Crystal  Symmetry  System  Functional  Result  experimental value
Ge1 Nb1 Si1 Zr1  Pmmm  +0.5% equibiaxial strain in (100)  DFT (PBEsol)  density of states within about 0.2 eV of the Fermi level 0.570 states/eV per atom; mean Fermi velocity 5.278 10⁵ m/s; energy relative to the unstrained cell 0.416 meV/atom; mean in-plane stress, positive in tension 0.892 GPa  -
Cu1 Rh8  I4/mmm  12 GPa  MS2  density of states within about 0.2 eV of the Fermi level 1.492 states/eV per atom  -
delafossite CuGaO2  R-3m  +1.5% uniaxial strain along [11-20]  HSE06 hybrid DFT  volume 11.1 Å³/atom  unstrained CuGaO2 (R-3m): volume 11.32 Å³/atom (diffraction)
S1 Sn1  P6₃/mmc  1.5 GPa  DFT (PBEsol)  volume 23.1 Å³/atom  S1 Sn1 (Pnma) at ambient pressure: volume 24.31 Å³/atom (diffraction)